Computed values

hexagonal BiTaSe4 [P-6m2, hexagonal], Mg_Bi, -1.5% (0001) epitaxial strain, dopant fraction 1/4 / PBE+D3(BJ) / density of states within about 0.4 eV of the Fermi level 0.652 states/eV per atom
monoclinic Cs7K5In2As6 [Pm, monoclinic] / PET-OMat-S (machine-learned potential) (remark: doubtful: the cell and its end members may not have kept one structure) / energy of mixing from Cs6InAs3 and K6InAs3 in the P21/m structure 12.41 meV/atom
monoclinic LuNbO4 [P21, monoclinic], (001) surface plane, 16.0-Å-thick slab / DFT (PBEsol) / ionization energy 3.73 eV
hexagonal Mg3Al [P63/mmc, hexagonal] / DFT (PBEsol) / density 2.018 g/cm³ / mean distance to the nearest neighbour 3.041 Å / lattice constant a 6.173 Å / lattice constant c 4.980 Å / mean distance from Mg to its 12 nearest neighbours 3.077 Å / mean distance from Al to its 12 nearest neighbours 3.067 Å
MgZn3CdO5 [Cm] / PBE+D3(BJ) (remark: doubtful: it includes the strain energy of another functional's geometry) / energy of mixing from MgZn4O5 and MgCd4O5 in the Cm structure 6.940 meV/atom
monoclinic GaAl4Sb5 [Cm, monoclinic] / DFT (PBEsol) / theoretical widest gap near the Fermi level 0.993 eV / theoretical gap between filled and empty levels 0.993 eV; vs measured: Al0.8Ga0.2Sb (alloy, F-43m): band gap = 1.49 eV (300 K, cast ingot, p-type 8.6e17 to 2.8e18 cm-3, optical)
hexagonal Al2SeS [P63mc, hexagonal], two-dimensional crystal, 2 monolayers / optB88-vdW / electron effective mass 0.51 electron masses
CoMnCTe [Pmn21], (100) surface, 8.8 Å film / DFT (r2SCAN) (remark: doubtful: it includes the strain energy of another functional's geometry) / surface energy 0.36 J/m²
delta-GaSe [P63mc, hexagonal], two-dimensional crystal, 2 monolayers / r2SCAN+D3(BJ) / electron affinity 3.64 eV; vs measured: GaSe (phase not stated): electron affinity = 3.35 eV
monoclinic SnGeSe2 [P21/m, monoclinic] / HSE06@PBE / theoretical smallest direct gap 1.237 eV
monoclinic GeSi4 [C2/m, monoclinic], neutral Ge_Si (site 1 of 4), calculated in a cell of 30 atoms / DFT (PBE) / theoretical widest gap near the Fermi level 0.699 eV / theoretical gap between filled and empty levels 0.699 eV; vs measured: Si0.8Ge0.2 (alloy, amorphous): optical gap = 1.62 eV (film, hydrogenated (a-Si1-xGex:H), glow discharge)
monoclinic HfTaS2Te2 [P2/m, monoclinic] / rVV10 / density of states within about 0.2 eV of the Fermi level 0.485 states/eV per atom
trigonal HfTi2N3 [P-3m1, trigonal], W_Hf, 1 out of 4 / vdW-DF-cx / density of states within about 0.4 eV of the Fermi level 0.400 states/eV per atom
wurtzite MgTe, (11-20) surface plane, 9.2-Å-thick slab / DFT (r2SCAN) / electron affinity 2.85 eV
tetragonal HfZrN2 [P4/mmm, tetragonal], (110) surface plane, 6.8-Å-thick slab / DFT (PBE) / mean distance to the nearest neighbour 2.221 Å / distance between the film's outermost nuclei 4.803 Å / shortest distance between two atoms 2.143 Å
rhombohedral SnGeSeTe [R3m, rhombohedral], (11-20) surface plane, 8.3-Å-thick slab / DFT (PBEsol) / mean distance to the nearest neighbour 2.679 Å / distance between the film's outermost nuclei 6.446 Å / shortest distance between two atoms 2.585 Å
rhombohedral MgAg [R-3m, rhombohedral] / EAM (force field) (remark: doubtful: it relaxed to a cell whose proportions differ from the given one's by over 8%) / volume 19.5 Å³ per atom; vs measured: MgAg (Pm-3m): volume = 16.85 Å³/atom (diffraction)
tetragonal rutile SnO2, N_O, 1 out of 16 / DFT (PBEsol) / theoretical widest gap near the Fermi level 0.815 eV / theoretical gap between filled and empty levels 0.815 eV; vs measured: SnO2 (P42/mnm): band gap = 3.5 eV (n-type electrode)
trigonal WAlN2 [P3m1, trigonal], (11-20) surface plane, 9.0-Å-thick slab / DFT (PBE) / theoretical band gap 0.00 eV
hexagonal BN [P-6m2, hexagonal] / r2SCAN+rVV10 / electron effective mass 0.79 electron masses
trigonal TiSi3C4 [P3m1, trigonal], (11-20) surface plane, 7.8-Å-thick slab / DFT (PBEsol) / ionization energy 4.89 eV
orthorhombic TaMo2ReS8 [Pmm2, orthorhombic], neutral Mo_i, calculated in a cell of 24 atoms / hybrid DFT (HSE06) (remark: doubtful) / net spin moment of the cell 0.000 μB
cubic AlAs, Te_As, 1 out of 16 / DFT (PBE) (remark: doubtful) / net spin moment of the cell 0.185 μB / largest spin moment on one atom 0.003 μB
BaGe5 [Imma], (110) surface, 8.4 Å film / rSCAN / work function 4.13 eV